Compound  Symmetry  Case  Method  Result  measured
NaPd2H2  I4/mmm  element: H  PET-OMAD, harmonic (on a structure that the potential relaxed and DFT didn't)  lowest optical phonon at Γ (negative if imaginary) by a learned potential 56 cm⁻¹; highest phonon at Γ without the LO shift by a learned potential 813 cm⁻¹; lowest phonon among the waves that double the cell (negative if imaginary) by a learned potential 27 cm⁻¹; most imaginary phonon (negative, or 0 if there is none) by a learned potential 0 cm⁻¹; top of the phonon spectrum by a learned potential 872 cm⁻¹; mean phonon frequency by a learned potential 367 cm⁻¹  -
CaMg4Pb2Ge  P4/mmm  element: Ca  a learned potential, harmonic, on a structure that the potential relaxed and DFT didn't  lowest optical phonon at Γ (negative if imaginary) by a learned potential 19 cm⁻¹; highest phonon at Γ without the LO shift by a learned potential 261 cm⁻¹; lowest phonon among the waves that double the cell (negative if imaginary) by a learned potential -10 cm⁻¹; most imaginary phonon (negative, or 0 if there is none) by a learned potential -10 cm⁻¹; top of the phonon spectrum by a learned potential 274 cm⁻¹  -
MgCuSn  P4/nmm, no. 129  -  PET-MAD, harmonic (on a structure that the potential relaxed and DFT didn't)  lowest optical phonon at Γ (negative if imaginary) by a learned potential 49 cm⁻¹; highest phonon at Γ without the LO shift by a learned potential 226 cm⁻¹; lowest phonon among the waves that double the cell (negative if imaginary) by a learned potential 20 cm⁻¹; most imaginary phonon (negative, or 0 if there is none) by a learned potential 0 cm⁻¹; top of the phonon spectrum by a learned potential 242 cm⁻¹; mean phonon frequency by a learned potential 143 cm⁻¹  -
Lu5YCu4  P4/mmm, no. 123  element: Y  a learned potential, harmonic, on a structure that the potential relaxed and DFT didn't  lowest optical phonon at Γ (negative if imaginary) by a learned potential 36 cm⁻¹; highest phonon at Γ without the LO shift by a learned potential 140 cm⁻¹; lowest phonon among the waves that double the cell (negative if imaginary) by a learned potential 18 cm⁻¹; most imaginary phonon (negative, or 0 if there is none) by a learned potential 0 cm⁻¹; top of the phonon spectrum by a learned potential 165 cm⁻¹; mean phonon frequency by a learned potential 99 cm⁻¹  -
Ag4TeS7  R3  -  a learned potential, harmonic, on a structure that the potential relaxed and DFT didn't  lowest optical phonon at Γ (negative if imaginary) by a learned potential 54 cm⁻¹; highest phonon at Γ without the LO shift by a learned potential 537 cm⁻¹; lowest phonon among the waves that double the cell (negative if imaginary) by a learned potential 8 cm⁻¹; most imaginary phonon (negative, or 0 if there is none) by a learned potential 0 cm⁻¹; top of the phonon spectrum by a learned potential 537 cm⁻¹; mean phonon frequency by a learned potential 173 cm⁻¹  -
BaSbO3  R-3  -  a learned potential, harmonic, on a structure that the potential relaxed and DFT didn't  lowest optical phonon at Γ (negative if imaginary) by a learned potential 24 cm⁻¹; highest phonon at Γ without the LO shift by a learned potential 646 cm⁻¹; lowest phonon among the waves that double the cell (negative if imaginary) by a learned potential -94 cm⁻¹; most imaginary phonon (negative, or 0 if there is none) by a learned potential -94 cm⁻¹; top of the phonon spectrum by a learned potential 664 cm⁻¹  BaSbO3 (breathing-distorted cubic perovskite, Fm-3m): highest zone-centre phonon 672 cm⁻¹ (powder, Raman scattering)
AgLaTe2  P-421m, no. 113  -  a learned potential, harmonic, on a structure that the potential relaxed and DFT didn't  lowest optical phonon at Γ (negative if imaginary) by a learned potential 39 cm⁻¹; highest phonon at Γ without the LO shift by a learned potential 157 cm⁻¹; lowest phonon among the waves that double the cell (negative if imaginary) by a learned potential 13 cm⁻¹; most imaginary phonon (negative, or 0 if there is none) by a learned potential 0 cm⁻¹; top of the phonon spectrum by a learned potential 181 cm⁻¹; mean phonon frequency by a learned potential 89 cm⁻¹  -
Li2SrTe2  P-3m1, no. 164  element: Sr  PET-MAD, harmonic (on a structure that the potential relaxed and DFT didn't)  lowest optical phonon at Γ (negative if imaginary) by a learned potential 73 cm⁻¹; highest phonon at Γ without the LO shift by a learned potential 313 cm⁻¹; lowest phonon among the waves that double the cell (negative if imaginary) by a learned potential 37 cm⁻¹; most imaginary phonon (negative, or 0 if there is none) by a learned potential 0 cm⁻¹; top of the phonon spectrum by a learned potential 360 cm⁻¹; mean phonon frequency by a learned potential 167 cm⁻¹  -
CuAs2Cl  R3m, no. 160  -  a learned potential, harmonic, on a structure that the potential relaxed and DFT didn't  lowest optical phonon at Γ (negative if imaginary) by a learned potential 52 cm⁻¹; highest phonon at Γ without the LO shift by a learned potential 331 cm⁻¹; lowest phonon among the waves that double the cell (negative if imaginary) by a learned potential 28 cm⁻¹; most imaginary phonon (negative, or 0 if there is none) by a learned potential 0 cm⁻¹; top of the phonon spectrum by a learned potential 333 cm⁻¹; mean phonon frequency by a learned potential 163 cm⁻¹  -
CdSb7As  P3m1, no. 156  -  a learned potential, harmonic, on a structure that the potential relaxed and DFT didn't  lowest optical phonon at Γ (negative if imaginary) by a learned potential 22 cm⁻¹; highest phonon at Γ without the LO shift by a learned potential 165 cm⁻¹; lowest phonon among the waves that double the cell (negative if imaginary) by a learned potential 22 cm⁻¹; most imaginary phonon (negative, or 0 if there is none) by a learned potential 0 cm⁻¹; top of the phonon spectrum by a learned potential 165 cm⁻¹; mean phonon frequency by a learned potential 95 cm⁻¹  -
LaRh2Sb2  P4/nmm  element: La  a learned potential, harmonic, on a structure that the potential relaxed and DFT didn't  lowest optical phonon at Γ (negative if imaginary) by a learned potential 61 cm⁻¹; highest phonon at Γ without the LO shift by a learned potential 246 cm⁻¹; lowest phonon among the waves that double the cell (negative if imaginary) by a learned potential 33 cm⁻¹; most imaginary phonon (negative, or 0 if there is none) by a learned potential 0 cm⁻¹; top of the phonon spectrum by a learned potential 247 cm⁻¹; mean phonon frequency by a learned potential 138 cm⁻¹  -
potassium metaniobate (KNbO3)  C2/m, no. 12  -  a learned potential, harmonic, on a structure that the potential relaxed and DFT didn't  lowest optical phonon at Γ (negative if imaginary) by a learned potential 35 cm⁻¹; highest phonon at Γ without the LO shift by a learned potential 870 cm⁻¹; lowest phonon among the waves that double the cell (negative if imaginary) by a learned potential -29 cm⁻¹; most imaginary phonon (negative, or 0 if there is none) by a learned potential -29 cm⁻¹; top of the phonon spectrum by a learned potential 916 cm⁻¹  KNbO3 (orthorhombic perovskite, Amm2): highest zone-centre phonon 601 cm⁻¹ (ceramic, Raman)
Cs2Rb2CdP2  R-3m, no. 166  element: Rb  PET-OMAD, harmonic (on a structure that the potential relaxed and DFT didn't)  lowest optical phonon at Γ (negative if imaginary) by a learned potential 30 cm⁻¹; highest phonon at Γ without the LO shift by a learned potential 342 cm⁻¹; lowest phonon among the waves that double the cell (negative if imaginary) by a learned potential 17 cm⁻¹; most imaginary phonon (negative, or 0 if there is none) by a learned potential 0 cm⁻¹; top of the phonon spectrum by a learned potential 363 cm⁻¹; mean phonon frequency by a learned potential 95 cm⁻¹  -
Sr2Ca  Pnma, no. 62  element: Sr  a learned potential, harmonic, on a structure that the potential relaxed and DFT didn't  lowest optical phonon at Γ (negative if imaginary) by a learned potential 32 cm⁻¹; highest phonon at Γ without the LO shift by a learned potential 131 cm⁻¹; lowest phonon among the waves that double the cell (negative if imaginary) by a learned potential 17 cm⁻¹; most imaginary phonon (negative, or 0 if there is none) by a learned potential 0 cm⁻¹; top of the phonon spectrum by a learned potential 131 cm⁻¹; mean phonon frequency by a learned potential 84 cm⁻¹  -
Ga2BAs2O8(AsO4)  I-4, no. 82  -  a learned potential, harmonic, on a structure that the potential relaxed and DFT didn't  lowest optical phonon at Γ (negative if imaginary) by a learned potential 44 cm⁻¹; highest phonon at Γ without the LO shift by a learned potential 1038 cm⁻¹; lowest phonon among the waves that double the cell (negative if imaginary) by a learned potential 31 cm⁻¹; most imaginary phonon (negative, or 0 if there is none) by a learned potential 0 cm⁻¹; top of the phonon spectrum by a learned potential 1075 cm⁻¹; mean phonon frequency by a learned potential 479 cm⁻¹  -
Mg2BeP2  P3m1, no. 156  -  a learned potential, harmonic, on a structure that the potential relaxed and DFT didn't  lowest optical phonon at Γ (negative if imaginary) by a learned potential 104 cm⁻¹; highest phonon at Γ without the LO shift by a learned potential 565 cm⁻¹; lowest phonon among the waves that double the cell (negative if imaginary) by a learned potential -81 cm⁻¹; most imaginary phonon (negative, or 0 if there is none) by a learned potential -105 cm⁻¹; top of the phonon spectrum by a learned potential 607 cm⁻¹  -